Simulation summary

## InGa4AlN6 (space group Pmm2)
r²SCAN results
m$_e$*: 0.18 m_0

## Sc$_5$SiSe$_4$S (space group No. 12), under biaxial strain of -2% in the (001) plane
LDA results
average DOS within approximately ±0.4 eV of the Fermi level: 0.244 states/eV per atom

## Ti$_2$Ta$_5$ (space group No. 166)
HSE06 results
average DOS within approximately ±0.2 eV of the Fermi level: 1.061 states/eV per atom

## HfZr$_2$Pd$_4$As$_4$ (space group No. 6)
PET-MAD-S 1.6 (machine-learned potential) results
remark: without LO-TO splitting
top zone-centre optical mode: 264 cm⁻¹

## ordered SrZr$_{0.5}$Ti$_{0.5}$O$_3$ (space group No. 14), cell parameters taken from Sr$_2$ZrSnO$_6$
PBEsol results
m$_e$*: 0.72 m_0

## In2Si2O7 (space group C2/m), -4.5% biaxial strain in the (010) plane
HSE06 results
calculated E$_{gap}$: 4.79 eV

## La$_4$Tl$_3$ (space group No. 148)
PBEsol results
ΔH$_f$: -0.40 eV atom⁻¹

## Pb$_2$MnO$_3$ (space group No. 164), cell parameters taken from Ba$_2$MnO$_3$
PBEsol+DMFT results
maximum dynamically screened moment of a d shell in the paramagnetic state: 4.885 Bohr magnetons
max. instantaneous d moment: 4.897 Bohr magnetons

## Hf3Pt (space group Pm-3n)
PET-OMat-S (machine-learned potential) results
average volume per atom: 19.7 Å³ per atom

## C3H3N7S3 (space group P-1)
r2SCAN+D4 results
remark: doubtful
m$_e$*: 1.40 m_0

## CoNb (space group Pm-3m)
r²SCAN results
mass density: 8.636 g/cm³
avg. NN distance r$_{NN}$: 2.667 Å
lattice constant a: 3.079 Å
average distance from the Nb site to its 8 nearest neighbors: 2.667 Å

## Ta$_5$WRu$_4$ (space group No. 123)
HSEsol results
average volume per atom: 15.5 Å³ per atom

## rutile TiO2 (space group P42/mnm)
GFN1-xTB (tight binding) results
VRH shear modulus G: 87.69 GPa
VRH Young's modulus: 219.1 GPa
energy relative to the Pbcn phase: 38.65 meV per atom
VRH Poisson's ratio: 0.249
experiment: shear modulus = 111.5 GPa (rutile, polycrystal, 298 K), Young's modulus = 283 GPa (rutile, ceramic), Poisson's ratio = 0.28 (rutile)

## Y2W (space group I4/mmm)
r2SCAN+SOC results
average DOS within approximately ±0.2 eV of the Fermi level: 1.350 states/eV per atom
average electron speed at the Fermi level: 3.148 10⁵ m/s

## Fe$_2$Ni$_9$Si (space group No. 123)
PBEsol+DMFT results
maximum dynamically screened moment of a d shell in the paramagnetic state: 2.566 Bohr magnetons
max. instantaneous d moment: 2.778 Bohr magnetons

## LaF3 (space group P63/mmc), -1% uniaxial strain along [0001]
QSGW results
calculated E$_{gap}$: 12.79 eV
experiment: unstrained LaF3 (P-3c1): band gap = 9.7 eV

## PtAl4Ge (space group P4/mmm)
PET-OMat-S (machine-learned potential) results
average volume per atom: 18.2 Å³ per atom

## Fe$_2$PtPd$_3$Ni$_2$ (space group No. 47)
r²SCAN results
average volume per atom: 13.4 Å³ per atom

## Mn$_2$PbAl (space group No. 123), cell parameters taken from Mn$_2$GaAl
HSE03 results
net magnetization: 1.55 μB per atom

## Zr$_2$Si (space group No. 139)
r2SCAN+D3(BJ) results
average volume per atom: 19.2 Å³ per atom
experiment: Zr2Si (I4/mcm): volume = 19.39 Å³/atom (diffraction)

## W2Ag (space group Fmmm)
PBEsol results
average DOS within approximately ±0.2 eV of the Fermi level: 0.695 states/eV per atom
average electron speed at the Fermi level: 5.171 10⁵ m/s

## ordered NbReS$_{3.5}$Te$_{0.5}$ (space group No. 6), +1% uniaxial deformation along [010]
r2SCAN+D3(BJ) results
harmonic mean of the directional hole effective masses: 0.985 m_0
E$_{strain}$: 1.160 meV per atom
uniaxial stress σ (positive in tension): 1.908 GPa

## La$_4$TaAs$_2$Te (space group No. 10)
r²SCAN results
compression modulus: 60 GPa

## Bi$_2$Te$_3$ (space group No. 43), under biaxial strain of -1% in the (100) plane
HSE06 results
calculated direct gap E$_g$,dir: 0.695 eV
experiment: unstrained Bi2Te3 (R-3m): smallest direct gap = 0.18 eV

## phenanthrene (C$_{14}$H$_{10}$)
r2SCAN+rVV10 results
harmonic mean of the directional hole effective masses: 2.182 m_0

## TaCu$_4$Al$_3$ (space group No. 123)
r²SCAN results
remark: doubtful
average volume per atom: 13.3 Å³ per atom

## chalcopyrite MgGeAs$_2$, under 0.5 GPa pressure
HSE06 results
lattice constant a: 5.941 Å
c: 11.07 Å
mass density: 4.196 g/cm³
avg. NN distance r$_{NN}$: 2.474 Å
shortest As–neighbor distance in the first coordination shell: 2.430 Å
first-shell As bond distance (max.): 2.607 Å

## V$_3$MoC$_4$ (space group No. 139)
HISS results
calculated E$_{gap}$: 0.00 eV

## BaSn$_2$Te$_3$ (space group No. 164), uniaxial ε_[0001] = +2.4%, ε$_⊥$ = 0
HSE06 results
avg. NN distance r$_{NN}$: 3.290 Å
shortest Te–neighbor distance in the first coordination shell: 3.245 Å
first-shell Te bond distance (max.): 3.489 Å

## C$_2$P$_4$O$_4$Se$_3$ (space group No. 15)
HSE06+D3 results
m$_e$*: 0.94 m_0

## Ca$_2$Fe$_2$Pb$_2$C (space group No. 12), under biaxial strain of -4.5% in the (001) plane
PET-OMAD-S (machine-learned potential) results
E$_{strain}$: 13.47 meV per atom
direction-averaged in-plane stress σ$_{ip}$ (positive for tension): -2.242 GPa

## MoS$_2$ (space group No. 187), under biaxial strain of +1.5% in the (0001) plane
r2SCAN+D3(BJ) results
E$_{strain}$: 6.746 meV per atom
direction-averaged in-plane stress σ$_{ip}$ (positive for tension): 4.029 GPa